First-principles data

* Ba4O3Cl2 (space group P-62m): DFT-HSE06 calculated band gap 2.6 eV
* (H3O)LiSeO4 (space group Cc): DFT-r2SCAN calculated band gap 4.9 eV
* Li4MgSb2 (space group P3m1): DFT-r2SCAN calculated band gap 1.2 eV
* ZnH(BF4) (space group C2/c): HSE06+D3 calculated band gap 6.5 eV
* CaGa2Se2Br2 (space group P3m1): DFT-HSE06 calculated band gap 1.9 eV
* SrMgCdP2 (space group P3m1): r2SCAN+rVV10 calculated band gap 1.6 eV
* BaHSI (space group R3m): DFT-HSE06 calculated band gap 4.9 eV
* ZnCN2 (space group I-42d): DFT-HSE06 calculated band gap 4.9 eV [observed: band gap 4.32 eV (indirect gap)]